Calculated properties

Formula; Space group; System; Functional; Remark; Result; lab value
Sc4GaAs5; Imm2; on the lattice of In4GaAs5; HSE06; -; calculated minimum direct band gap 2.173 eV; -
Ca4N2Se; Cmcm; -; HSE06; -; calculated minimum direct band gap 1.918 eV; -
Al2PBi; I-42d; -1.5% uniaxial strain along [001]; HSE06; -; calculated minimum direct band gap 1.365 eV; -
ZrS3; P2_1/m; -3.6% biaxial strain in the (001) plane, other dimensions held; HSE06+D3(BJ); -; calculated minimum direct band gap 1.588 eV; unstrained ZrS3 (ZrSe3 type, P21/m): smallest direct gap = 2.57 eV (single crystal, E perpendicular to b, optical absorption)
CaB2SiO6; R-3; +2% biaxial strain in the (11-20) plane; HSE06; -; calculated minimum direct band gap 7.900 eV; -
BaTa2O6; P4/mmm; -; SOGGA; -; calculated minimum direct band gap 2.506 eV; BaTa2O6 (tetragonal, P4/mbm): band gap = 3.8 eV
ZrSSe; Pnma; -; r2SCAN; -; calculated minimum direct band gap 1.148 eV; -
LiLuC; F-43m; -; DD-RSH-CAM; -; calculated minimum direct band gap 1.414 eV; -
Na2HgSiS3Te; Cm; on the lattice of Ag2HgSiS3Te; DD-RSH-CAM; -; calculated minimum direct band gap 2.622 eV; -
CsCdTlCl6; P312; +1.5% biaxial strain in the (0001) plane, other dimensions held; PBEsol; -; calculated minimum direct band gap 2.425 eV; -
ordered Sr0.75Ba0.25S; Pm-3m; -; DD-RSH-CAM; -; calculated minimum direct band gap 4.089 eV; -
Mg2Pb3S4Se; R3m; -; TASK; -; calculated minimum direct band gap 2.476 eV; -
Ga2AlN3; P3m1; +3% uniaxial strain along [0001], other dimensions held; HSE06; -; calculated minimum direct band gap 3.302 eV; Ga2AlN3 (alloy, P63mc): band gap = 4.09 eV (film, photoluminescence peak)
TlHSnF6; P1; -; HSE06; -; calculated minimum direct band gap 5.566 eV; -
Ba2Cu3AgO4; C2/m; at 1.5 GPa; r²SCANh; -; calculated minimum direct band gap 2.675 eV; -
Mg2ZnCdSe4; Cm; +3% biaxial strain in the (010) plane; HISS; -; calculated minimum direct band gap 2.653 eV; -
Ag2ZnTiS3Te; Cm; -; PBEsol; -; calculated minimum direct band gap 0.608 eV; -
ordered Sc0.5Al0.5N; P2/m; -; GW (G0W0 from HSE06); -; calculated minimum direct band gap 2.317 eV; -
Ir4P4Te3S; R3; -1.5% biaxial strain in the (0001) plane; HISS; -; "calculated minimum direct band gap 2.697 eV; E_strained − E_unstrained 8.455 meV per atom; average in-plane stress (σxx + σyy)/2 (tensile > 0) -5.345 GPa"; -
AgAlSe2; P3m1; +1.5% uniaxial strain along [1-100], other dimensions held; HSE06; -; "calculated minimum direct band gap 1.966 eV; E_strained − E_unstrained 1.540 meV per atom; uniaxial stress (tension positive) 1.443 GPa"; unstrained AgAlSe2 (I-42d): band gap = 2.55 eV
ordered Mg0.5Zn0.5O; Pmn2_1; -; HSE06; -; calculated minimum direct band gap 3.502 eV; Mg0.5Zn0.5O (alloy, P63mc): band gap = 4.5 eV (film)
ZnS; P6_3mc; at 10 GPa; sX-LDA; -; calculated minimum direct band gap 3.630 eV; ZnS (zinc blende, F-43m) at ambient pressure: band gap = 3.7 eV
In4GaAsSb4; R3m; at 6 GPa; HSE06; doubtful; calculated minimum direct band gap 0.245 eV; -
Mg3GeTe4; I-42m; -; HSE06; -; calculated minimum direct band gap 2.248 eV; -
Ba2YTaO6; I4/m; -; GW (G0W0 from HSE06); -; calculated minimum direct band gap 5.653 eV; Ba2YTaO6 (Fm-3m): band gap = 4.6 eV (powder, diffuse reflectance)
LiY2AuO2Te2; P-4m2; +2.4% uniaxial strain along [100], other dimensions held; GW (G0W0 from HSE06); -; calculated minimum direct band gap 2.206 eV; -
GaAl2N3; P6_3mc; at 16 GPa; TASK; -; calculated minimum direct band gap 5.204 eV; GaAl2N3 (alloy, P63mc): band gap = 4.87 eV (film, optical transmittance and reflectance)
B5PAsSb3; R3m; -1.5% biaxial strain in the (10-10) plane; r2SCAN; -; calculated minimum direct band gap 1.062 eV; -
Al4CO4; I-4; -; GW (G0W0 from HSE06); -; calculated minimum direct band gap 6.250 eV; -
monoclinic Cu2GeS3; -; +0.8% uniaxial strain along [001]; HSE06; -; calculated minimum direct band gap 1.209 eV; unstrained Cu2GeS3 (Cc): band gap = 1.59 eV (exciton photoluminescence)
BaSiO3; Pm-3m; on the lattice of SrSiO3; HSE06; -; calculated minimum direct band gap 4.669 eV; -
ordered Mg0.5Cd0.5Te; R3m; -1% uniaxial strain along [0001]; HSE06; -; "calculated minimum direct band gap 2.178 eV; E_strained − E_unstrained 0.509 meV per atom; uniaxial stress (tension positive) -0.488 GPa"; -